First-principles data

According to DFT-r2SCAN, Lu4C7 (P21/c) has a volume of 13 Å3/atom.

At the DFT-r2SCAN level, W2Rh3B5 (Imm2) shows a density of states at the Fermi energy of 0.36 per eV per atom.

At the DFT-r2SCAN level, AgAu₁₄Ga (Amm2, No. 38) shows a mean atoms-in-molecules (AIM) charge on Ag of 0.24 e, a mean atoms-in-molecules (AIM) charge on Au of -0.06 e and a mean atoms-in-molecules (AIM) charge on Ga of 0.66 e.

According to DFT-r2SCAN, Ce2Ni7-type La₂Ni₇ has a volume of 15 Å3/atom. As measured, La2Ni7 (P63/mmc) has a volume of 15.12 Å³/atom (diffraction).

According to DFT-r2SCAN, SrAuZn₂Sn (Imm2, No. 44) has a calculated energy gap including spin-orbit interaction of 0.00 eV.

According to DFT-r2SCAN, Y₆SbAs₂P₃ (C2/m, No. 12) has a G-modulus of 55.9 GPa, a Young's modulus of elasticity of 137 GPa, a transverse contraction ratio of 0.22, a density of 5.05 g/cm^3, a modulus of hydrostatic compression of 81.6 GPa and a universal elastic anisotropy index of 0.47.

At the DFT-r2SCAN level, V3Fe2Ga2 (R-3m) shows a Ga 4p PDOS per atom integrated over occupied states of 2.7 and an occupied Ga 4p band center relative to the Fermi level of -3.64 eV.

According to DFT-r2SCAN, VFe₆Sn (P4/mmm, No. 123) has a V-projected spin moment magnitude from a calculation with spin-orbit coupling of 1.71 μ_B and a net spin moment with SOC of 12.88 μB per formula unit.